Calculations on Pd5PtFeMn (Pmmm) with DFT-LDA yield an electronic density of states near the Fermi level (within about 0.2 eV) of 0.728 states/eV per atom, a spin polarization P close to the Fermi level of -7.08 % and a largest on-site spin moment of 3.849 Bohr magnetons.
Calculations on NiMn (R-3m) with DFT-LDA (remark: doubtful) yield an electronic density of states near the Fermi level (within about 0.2 eV) of 1.570 states/eV per atom and a Fermi-surface average of vF of 2.896 10⁵ m/s.
With DFT-LDA, we obtain for MoNb2ZrN4 (P-3m1) (+2% biaxial strain in the (11-20) plane, other dimensions held) an electronic density of states near the Fermi level (within about 0.2 eV) of 0.374 states/eV per atom.
With DFT-LDA, we obtain for LiLa (Pm-3m) an electronic density of states near the Fermi level (within about 0.2 eV) of 1.474 states/eV per atom and a Fermi-surface average of vF of 3.985 10⁵ m/s.
Calculations on Al2Ga (I4/mmm) (+1.6% uniaxial strain along [100], other dimensions held) with DFT (PBEsol) (remark: doubtful: the k-mesh, or the interpolation on it, may be too coarse) yield an electronic density of states near the Fermi level (within about 0.2 eV) of 0.359 states/eV per atom, a Fermi-surface average of vF of 13.22 10⁵ m/s, a strain energy of 1.519 meV atom⁻¹ and a σ (uniaxial, tension positive) of 2.100 GPa.
In the lab, FeNi (alloy, Fm-3m) shows an ordered moment of 2.6 μB (for Fe, neutron diffuse scattering). Calculations on FeNi (R-3m) with rSCAN yield an electronic density of states near the Fermi level (within about 0.2 eV) of 0.911 states/eV per atom, a Fermi-surface average of vF of 3.598 10⁵ m/s, a spin polarization P close to the Fermi level of -70.94 % and a largest on-site spin moment of 2.865 Bohr magnetons.
With DFT-LDA, we obtain for Heusler Ni2MnGe (at 5 GPa) an electronic density of states near the Fermi level (within about 0.2 eV) of 0.670 states/eV per atom, a Fermi-surface average of vF of 3.853 10⁵ m/s, a spin polarization P close to the Fermi level of -25.95 % and a largest on-site spin moment of 3.035 Bohr magnetons.
Experiment gives W (Im-3m) a shear modulus of 161 GPa (bcc), a Young's modulus of 400 GPa (bulk), a C11 of 502 GPa (single crystal, 298 K) and a C12 of 204.4 GPa (bcc, 298 K). Calculations on α-W with AM05 yield an electronic density of states near the Fermi level (within about 0.2 eV) of 0.440 states/eV per atom, a Fermi-surface average of vF of 8.288 10⁵ m/s, a GH of 162.1 GPa, a VRH Young's modulus of 418.9 GPa, a C11 of 560.1 GPa and a C12 of 223.0 GPa.
Calculations on Fe2NaO3 (P-3m1) with DFT (PBEsol) (remark: not the ground state; doubtful) yield an electronic density of states near the Fermi level (within about 0.2 eV) of 0.405 states/eV per atom and a spin polarization P close to the Fermi level of -80.54 %.
Calculations on Ti2CN (P4/mmm) (+0.8% uniaxial strain along [100]) with DFT (PBEsol) yield an electronic density of states near the Fermi level (within about 0.2 eV) of 0.310 states/eV per atom, a Fermi-surface average of vF of 6.065 10⁵ m/s, a strain energy of 0.914 meV atom⁻¹ and a σ (uniaxial, tension positive) of 3.935 GPa.
With PW91, we obtain for Cu4ZrLu2Ca (R-3m) (+0.75% uniaxial strain along [0001]) an electronic density of states near the Fermi level (within about 0.2 eV) of 0.754 states/eV per atom.
Calculations on Al2ZnCSi (P3m1) (at 3 GPa) with LAK yield an electronic density of states near the Fermi level (within about 0.2 eV) of 0.093 states/eV per atom.
With DFT-LDA, we obtain for Ni3Co4Mn (P-4m2) (+2% uniaxial strain along [001]) an electronic density of states near the Fermi level (within about 0.2 eV) of 1.156 states/eV per atom, a spin polarization P close to the Fermi level of -25.51 % and a largest on-site spin moment of 2.816 Bohr magnetons.
Calculations on Pt4Ru (I4/mmm) (+1.5% biaxial strain in the (001) plane) with DFT (PBE) (remark: doubtful) yield an electronic density of states near the Fermi level (within about 0.2 eV) of 1.312 states/eV per atom and a strain energy of 7.215 meV atom⁻¹.
With DFT-LDA, we obtain for VZr3C4 (Pm-3m) an electronic density of states near the Fermi level (within about 0.2 eV) of 0.332 states/eV per atom.
With DFT-LDA, we obtain for CoTe2 (P-3m1) an electronic density of states near the Fermi level (within about 0.2 eV) of 0.557 states/eV per atom and a Fermi-surface average of vF of 5.190 10⁵ m/s.